First-principles data

* orthorhombic lanthanum gallium oxide: first-order quasi-harmonic phonons in HSE06 (with r2SCAN's k-mesh correction) HSE06 equilibrium volume at room temperature with phonon contributions 11.92 Å³ per atom, fraction of the positive contribution to thermal expansion canceled by modes with negative Grüneisen parameters at room temperature (HSE06) 0.00 % [measured: volume = 11.78 Å³/atom (diffraction)]
* Cu4YCaSi4 (P4/mmm, #123): first-order quasi-harmonic phonons in HSE06 (with r2SCAN's k-mesh correction) HSE06 equilibrium volume at room temperature with phonon contributions 16.22 Å³ per atom, fraction of the positive contribution to thermal expansion canceled by modes with negative Grüneisen parameters at room temperature (HSE06) 0.00 %